DFT results

Q: What does PBEsol give for TiNiGe₂Si₂ (C2)?
A: The volume is 14.1 Å³ per atom.

Task: estimate the PET-MAD-S 1.6 (machine-learned potential) result for NiAs-type titanium arsenide.
Answer: volume 17.7 Å³ per atom

Q: What does MACE-MPA-0+D3(BJ) (machine-learned potential) give for InGa₆AlN₈ (P4̄2m) (-2.4% equibiaxial strain in (001))?
A: The volume is 11.5 Å³ per atom.

Task: estimate the WC result for PbSn (R3̄m) (R3m before relaxation).
Answer: volume 30.0 Å³ per atom

Task: estimate the r2SCAN result for rutile-type ZrO2 (P42/mnm) (-2.4% biaxial strain in the (100) plane).
Answer: volume 12.7 Å³ per atom
In experiments on unstrained ZrO2 (P21/c), the volume is 11.88 Å³/atom (diffraction).

Q: What does PBEsol give for VHfZrNbO₈ (I4̄) (at 3 gigapascals)?
A: The volume is 10.5 Å³ per atom.

Task: estimate the PBEsol result for MoAg (P21/m).
Answer: volume 16.0 Å³ per atom

Task: estimate the LDA result for Ga₃Al₅As₈ (P3m1) (+1.2% equibiaxial strain in (112̄0)).
Answer: volume 22.7 Å³ per atom

Task: estimate the r2SCAN result for W2CTa (R-3m).
Answer: volume 14.0 Å³ per atom

Task: estimate the PBEsol result for Cu2CoSnS4 (Fmm2) (+1% biaxial strain in the (001) plane).
Answer: volume 18.7 Å³ per atom
In the lab, unstrained Cu2CoSnS4 (I-42m) shows a volume of 19.63 Å³/atom (diffraction).

Task: estimate the CHGNet 0.3.0 (machine-learned potential) result for epsilon-iron monosilicide (P2₁3).
Answer: volume 10.9 Å³ per atom

Task: estimate the PBE+D3(BJ) result for MoWS₂Se₂ (P6̄m2).
Answer: volume 18.5 Å³ per atom

Task: estimate the PBEsol result for Ag₂CuSn (P3m1).
Answer: volume 17.6 Å³ per atom

Task: estimate the PET-MAD-S 1.6+D3(BJ) (machine-learned potential) result for Na₅Cl₄Br (R3̄m).
Answer: volume 22.2 Å³ per atom

Task: estimate the PBEsol result for MnNi2Cu2 (I4/mmm).
Answer: volume 11.1 Å³ per atom

Q: What does PBEsol give for NbVO₅ (Cm) (at 16 gigapascals)?
A: The volume is 11.8 Å³ per atom.